Crystal; Symmetry; Theory; Remark; Volume per atom [Å³ per atom]; lab value
AgTaS3; Cmcm; DFT (PBEsol); -; 17.9; volume 18.39 Å³/atom (diffraction)
KAuSe; Cmcm, #63; WC; doubtful: it relaxed to a cell whose proportions differ from the given one's by over 8%; 28.8; volume 29.27 Å³/atom (diffraction)
L12 AlCu₃; Pm-3m, #221; DFT (r2SCAN); -; 12.1; -
YZrZn2; P4/mmm; MACE-MPA-0 (machine-learned potential); -; 20.4; -
MnFe₃Pt₄Ni₅; Cm, #8; DFT (PBEsol); -; 12.4; -
RhCu₅; R32, #155; MACE-MPA-0 (machine-learned potential); -; 12.5; -
SnSi₂Ge₃C₂; Pmm2, #25; GFN1-xTB (tight binding); -; 15.7; -
CsKCd2Sb2; P-3m1; r²SCAN+SOC; -; 37.6; -
Ca₂GaSi; Amm2, #38; DFT (r2SCAN); -; 25.0; -
Cu₂GaFeS₄; C2, #5; DFT (r2SCAN); -; 18.5; -
CoSeS; P3m1, #156; DFT-LDA; -; 15.2; -
CdHg4Se4Te; I-4m2; DFT (PBEsol); -; 29.9; -
Ti₃TaN; Pm-3m, #221; r²SCAN+SOC; -; 14.4; -
CaLa₂RhS₂O₄; P-1, #2; SevenNet-0 (machine-learned potential); -; 17.2; -
Ta2MoPt; P4/mmm; DFT (PBEsol); -; 16.4; -
Mo₄Rh₂AlNi; P4/mmm, #123; DFT (r2SCAN); -; 14.3; -
Ta₄In; I4/m, #87; r²SCAN+SOC; -; 18.8; -
HgTe (mercury(II) telluride); P4₂/mnm, #136; DFT (PBEsol); -; 36.7; HgTe (F-43m): volume 33.85 Å³/atom (diffraction)
Pd2PtB2; C2; hybrid DFT (HSE06); -; 12.0; -
rock salt magnesium selenide; -; PET-OMat-S (machine-learned potential); -; 20.9; -
MnNi₄; C2/m, #12; DFT (PBEsol); -; 10.3; -
CuNiAl12; R-3; EAM (force field); -; 15.9; -
Mg₅Cu₄Zn; P4/mmm, #123; DFT (r2SCAN); -; 15.5; -
CdIrAl₂; Cmcm, #63; DFT (r2SCAN); -; 17.4; -
SrPt₂CuGa; I-4m2, #119; DFT (PBEsol); -; 18.9; -
MgYNi₂Si₂; P-3m1, #164; DFT (r2SCAN); -; 15.6; -
Ni₂Pd₂Cu; Cmcm, #63; BEEF-vdW; -; 13.3; -
BaSr₂Au₃O₆; C2/m, #12; hybrid DFT (HSE06); -; 21.1; -
PtTa2Se6; C2/m; rVV10; -; 23.1; -
Fe₂Ir₂O₇; Fd-3m, #227; PET-OMat-S (machine-learned potential); not the ground state; 10.7; -
Ba₂SnTe₃; C2/c, #15; DFT (r2SCAN); -; 41.1; -
Ag₅AuSn₂; Amm2, #38; PET-OMat-S (machine-learned potential); -; 20.0; -